Calculated properties

At the SevenNet-0 (machine-learned potential) level, UFe2Ge2 (I4/mmm) (+2% [001] uniaxial strain) shows an average volume per atom of 15.7 A^3/atom.

At the AM05 level, V3Mo3Sb2 (R32) shows a DOS within ~0.2 eV of E_F of 0.645 states/eV per atom.

At the PBEsol level, TaCu (P4/mmm) shows an E_form of 0.12 eV atom⁻¹.

At the rVV10 level, C12H6N2O2S (P21/c) (under an applied pressure of 6 GPa) (remark: doubtful: the cell isn't fully relaxed) shows an electron band mass of 3.22 m0.

At the PET-OMat-S (machine-learned potential) level, Rh2BiAsS2 (P21) shows an E_form of -0.44 eV atom⁻¹.

According to MS-PBEl, vacancy-ordered double perovskite Rb2PtCl6 (Fm-3m) (ε_biax = +1% in the (001) plane, all other strains zero) (remark: doubtful) has a hole conductivity effective mass (directional harmonic mean) of 2.874 m0.

At the PBEsol level, CaMg2Ag4 (I4/mmm) shows a spectral reflectance at 589 nm of 80.90 %, a n(589 nm) of 0.938, an extinction coefficient k at 589 nm of 3.986, a n(193 nm) of 0.826 and an extinction coefficient k at 193 nm of 1.413.

At the HSE06 level, Sc2InS (R-3m) (-3% [1-100] uniaxial strain) shows a DOS within ~0.2 eV of E_F of 0.406 states/eV per atom, a Fermi-surface average of v_F of 4.557 10⁵ m/s, an E_strain of 6.109 meV atom⁻¹ and a uniaxial stress σ (positive in tension) of -3.140 GPa.

Experiment gives YPo (Fm-3m) a volume of 30.53 Å³/atom (diffraction). According to SOGGA11, YPo (Fm-3m) has an average volume per atom of 31.7 A^3/atom.

According to r2SCAN, TaPd (P4/nmm) (biaxially strained by -1.5% in the (001) plane) has an a-axis length of 3.242 Å, a cell length c of 6.191 Å, a theoretical density of 14.67 g cm⁻³, an average nearest-neighbour interatomic distance of 2.682 Å, a minimum distance from Pd to its nearest neighbors of 2.682 Å and a first-shell Pd bond distance (max.) of 3.242 Å.

At the N12 level, Sb4Te3 (R-3m) shows an average volume per atom of 31.8 A^3/atom.

At the LDA level, Hf2NbS3Te3 (P3m1) (biaxially strained by -3% in the (0001) plane) shows a calculated bandgap of 0.00 eV.

According to r2SCAN+D3(BJ), ordered Hf0.75Ti0.25Se1.25Te0.75 (P3m1) has an a-axis length of 3.766 Å, a cell length c of 25.62 Å, a theoretical density of 7.180 g cm⁻³, an average nearest-neighbour interatomic distance of 2.705 Å, a minimum distance from Te to its nearest neighbors of 2.805 Å and a first-shell Te bond distance (max.) of 2.845 Å.

At the r2SCAN+D4 level, C12H12Br2Cl2CuN2 (P-1) (-1.5% biaxial strain in the (001) plane) shows a net spin moment of 0.03 μB per atom.

According to vdW-DF3-opt2, Ba2SrCl6 (P-62m) has an average volume per atom of 27.1 A^3/atom.

At the optB88-vdW level, AuSn4InSb4 (P2) (under an applied pressure of 6 GPa) shows a DOS within ~0.2 eV of E_F of 0.474 states/eV per atom.